First-principles data

| crystal | space group | system | lab value | method | remark | theoretical band gap E<sub>g</sub> [eV] |
|---|---|---|---|---|---|---|
| Al<sub>3</sub>Cu<sub>4</sub>Ag | P3m1 | (11-20) slab, thickness t = 6.8 Å | - | vdW-DF2 | - | 0.00 |
| Zn<sub>2</sub>Au<sub>5</sub> | C2/c | (001) slab, thickness t = 3.7 Å | - | r²SCAN+D3(BJ)-ATM | - | 0.00 |
| WCa<sub>2</sub>O<sub>3</sub>F<sub>4</sub> | Cc | - | - | TASK | - | 4.32 |
| TlKCl<sub>4</sub> | I4<sub>1</sub>/a | (001) slab, thickness t = 11.3 Å | - | HSE12s | - | 4.18 |
| Sn5Ge3Te4 | Cm | - | - | HSE12s+SOC | - | 0.00 |
| NbGe2 | P6422 | (0001) surface, 9.0 Å film | bulk NbGe2 (P6222): band gap = 0 eV (a metal, no gap) | HSE06 | - | 0.00 |
| Ni<sub>2</sub>Co<sub>6</sub>Fe | Immm | (110) slab, thickness t = 9.3 Å | - | LDA | - | 0.00 |
| PdEuGe<sub>3</sub> | I4mm | (100) slab, thickness t = 8.9 Å | - | HISS | - | 0.00 |
| Zr<sub>2</sub>Sb | I4/mmm | - | - | HSE06 | - | 0.00 |
| Sc<sub>3</sub>LuC<sub>2</sub>F<sub>4</sub> | Cm | - | - | HSE06 | - | 1.87 |
| CsH2PO4 | Fdd2 | - | - | DD-PBE0 | - | 9.43 |
| Cu<sub>3</sub>Ni<sub>2</sub>Pt | P-6m2 | (11-20) slab, thickness t = 7.7 Å | - | r²SCAN | - | 0.00 |
| In<sub>2</sub>AuPd<sub>8</sub> | C2/m | (001) slab, thickness t = 6.0 Å | - | HSE06 | - | 0.00 |
| CuTeSeCl | P2<sub>1</sub>/c | - | - | LDA | - | 0.97 |
| Pd<sub>4</sub>Mn | I4/m | (001) slab, thickness t = 7.8 Å | - | r²SCAN | not the ground state | 0.00 |
| GaMoTa<sub>2</sub> | P4/mmm | - | - | PBEsol | - | 0.00 |
| Pt7Ag5 | P2/m | (100) surface, 17.8 Å film | - | TM | - | 0.00 |
| Pd<sub>5</sub>Fe<sub>2</sub> | C2/c | - | - | PBEsol+DMFT | - | 0.00 |
| ordered BaMg<sub>0.25</sub>Cd<sub>0.75</sub> | Im-3m | - | - | HSE06 | - | 0.00 |
| Sn<sub>7</sub>Au<sub>2</sub>Ni<sub>4</sub> | C2/m | - | - | HSE06 | - | 0.00 |
| Ir<sub>3</sub>Sc<sub>4</sub> | R-3m | (0001) slab, thickness t = 14.6 Å | - | HSE06 | - | 0.00 |
| SnZn<sub>2</sub>Sc<sub>2</sub> | P4/mbm | (100) slab, thickness t = 13.6 Å | - | PBEsol | - | 0.00 |
| Au<sub>2</sub>PdMg<sub>8</sub> | Immm | - | - | HSEsol | - | 0.00 |
| CaIr4Si2 | P42/mnm | - | - | MS-B86bl | - | 0.00 |
| CoMoGe | Pnma | - | - | r²SCAN | - | 0.00 |
| Zn<sub>2</sub>TlRbSb<sub>2</sub> | P-3m1 | - | - | HSE06 | - | 0.98 |
| AlKS<sub>2</sub> | C2/c | - | - | AM05 | - | 3.48 |
| NiSrBaF<sub>6</sub> | P3m1 | - | - | mBJ | - | 6.20 |
| ZnCaPbS<sub>3</sub> | Cmcm | - | - | LDA | - | 1.93 |
| SnSi<sub>2</sub>Ge<sub>3</sub> | C222<sub>1</sub> | - | - | r²SCAN | - | 0.63 |
| Ca2Pd3 | - | (110) film, about 9 Å thick | - | HSE06 | - | 0.00 |
| Pt<sub>8</sub>Sb | I4/mmm | - | - | PBEsol | - | 0.00 |